First-principles data

Formula	Symmetry	System	Method	Result	measured
Sr2RhPtN	P4/mmm, No. 123	As_N center, substitution level 1/6	r²SCAN	a 5.427 angstrom; lattice constant c 3.843 angstrom; average distance from the impurity site to the 2 nearest atoms 2.248 angstrom; atomic volume change ΔΩ/Ω_0 6.235 %	-
KTlTe2	I4/mcm, No. 140	Sb_Te center, substitution level 1/16	r²SCAN	a 8.714 angstrom; lattice constant c 7.536 angstrom; average distance from the impurity site to the 2 nearest atoms 2.886 angstrom; atomic volume change ΔΩ/Ω_0 -0.113 %	-
SnSSe	R3m	Sb substituting for Se (site 2 of 2), 1 in 8	r²SCAN	a 7.554 angstrom; lattice constant c 18.86 angstrom; average distance from the impurity site to the 3 nearest atoms 2.951 angstrom; atomic volume change ΔΩ/Ω_0 0.809 %	-
Sr2PdTeO6	C2/m, No. 12	Se_Te center, doped with 25% selenium	HSE06	a 10.70 angstrom; lattice parameter b 5.345 angstrom; lattice constant c 5.058 angstrom; average distance from the impurity site to the 6 nearest atoms 1.818 angstrom; atomic volume change ΔΩ/Ω_0 -1.784 %	-
BaSn3O4	P-62c, No. 190	Au_Sn center, substitution level 1/12	r²SCAN	a 7.784 angstrom; lattice constant c 6.166 angstrom; average distance from the impurity site to the 3 nearest atoms 2.205 angstrom; atomic volume change ΔΩ/Ω_0 2.267 %	-
Ni2Si3	P6_3/mmc, No. 194	Al_Ni center, substitution level 1/12	r²SCAN	a 3.694 angstrom; lattice constant c 11.11 angstrom; average distance from the impurity site to the 8 nearest atoms 2.509 angstrom; atomic volume change ΔΩ/Ω_0 2.406 %	-
AuCuIn2Sn4	P3m1	-	GGA-PBEsol	a 4.310 angstrom; lattice constant c 12.06 angstrom	-
ZnInPSe	R3m, No. 160	-	GGA-PBEsol	a 4.090 angstrom; lattice constant c 19.93 angstrom; ρ_calc 5.007 g/cm^3; average nearest-neighbour interatomic distance 2.416 angstrom; mean interatomic distance between zinc and its 4 nearest neighbouring atoms 2.459 angstrom	-
HfSTe	P-3m1, No. 164	-	r2SCAN+D3(BJ)	a 3.764 angstrom; lattice constant c 12.80 angstrom	-
Sn2SSe3	Pmn2_1, No. 31	-	r2SCAN+D3(BJ)	a 3.785 angstrom; lattice parameter b 6.548 angstrom; lattice constant c 12.36 angstrom	-
MgCdSi2P4	I-4, No. 82	-	r²SCAN	a 5.699 angstrom; lattice constant c 10.34 angstrom	-
Mg4Pt5Cu	P4/mmm	-	r²SCAN	a 2.951 angstrom; lattice constant c 17.25 angstrom	-
Ir2CoNiAl4	P4/mmm, No. 123	Ag_Ni center, substitution level 1/4	r²SCAN	a 4.212 angstrom; lattice constant c 5.834 angstrom; average distance from the impurity site to the 8 nearest atoms 2.663 angstrom; atomic volume change ΔΩ/Ω_0 1.738 %	-
Mg2RuGa	P6_3/mmc, No. 194	-	r²SCAN	a 4.316 angstrom; lattice constant c 8.685 angstrom	-
HgZn2Te3	Pm, No. 6	-	r²SCAN	a 7.684 angstrom; lattice parameter b 4.421 angstrom; lattice constant c 10.86 angstrom	-
CdSnGeO4	Pmc2_1, No. 26	-	GGA-PBEsol	a 3.182 angstrom; lattice parameter b 9.571 angstrom; lattice constant c 6.011 angstrom	-
VIr3	Pm-3m	Pt substituting for Ir, 1 in 24	r²SCAN	a 3.812 angstrom; average distance from the impurity site to the 12 nearest atoms 2.713 angstrom; atomic volume change ΔΩ/Ω_0 0.207 %	-
A15 Nb3Pt	Pm-3n, No. 223	Cu_Pt center, substitution level 1/8	r²SCAN	a 5.164 angstrom; average distance from the impurity site to the 12 nearest atoms 2.850 angstrom; atomic volume change ΔΩ/Ω_0 -0.440 %	-
TiRhGe	-	slab cut parallel to the (11-20) plane, slab thickness of about 9 Å, surface indexed in the ordered cell	GGA-PBEsol	a 5.351 angstrom; lattice parameter b 7.466 angstrom; average nearest-neighbour interatomic distance 2.528 angstrom; distance between the outermost atomic planes 6.817 angstrom	-
SrCaSn2O6	Pmn2_1, No. 31	vanadium dopant on a tin site, substitution level 1/8	HSE06	a 7.948 angstrom; lattice parameter b 5.663 angstrom; lattice constant c 5.586 angstrom; average distance from the impurity site to the 6 nearest atoms 1.960 angstrom; atomic volume change ΔΩ/Ω_0 -1.641 %	-
rhombohedral KNbO3	-	La_K center, substitution level 1/7	r²SCAN	a 5.664 angstrom; lattice constant c 6.939 angstrom; average distance from the impurity site to the 12 nearest atoms 2.745 angstrom; atomic volume change ΔΩ/Ω_0 -1.232 %	-
TaWSSe3	Cm, No. 8	Sc_Ta center (next to 1 S and 5 Se), substitution level 1/4	rVV10	a 26.52 angstrom; lattice parameter b 3.417 angstrom; lattice constant c 5.914 angstrom; average distance from the impurity site to the 6 nearest atoms 2.646 angstrom; atomic volume change ΔΩ/Ω_0 1.474 %	-
Ba3CaSe4	Cmmm, No. 65	As_Se center (next to 5 Ba and 1 Ca), substitution level 1/16	HSE06	a 9.204 angstrom; lattice parameter b 12.97 angstrom; lattice constant c 4.567 angstrom; average distance from the impurity site to the 6 nearest atoms 3.270 angstrom; atomic volume change ΔΩ/Ω_0 0.307 %	-
GdCd3	P6_3/mmc, No. 194	-	GGA-PBEsol	a 6.559 angstrom; lattice constant c 4.902 angstrom; ρ_calc 8.992 g/cm^3; average nearest-neighbour interatomic distance 3.076 angstrom; minimum atomic pair distance r_min 3.054 angstrom	a = 6.623, c = 4.933 Å (powder X-ray diffraction)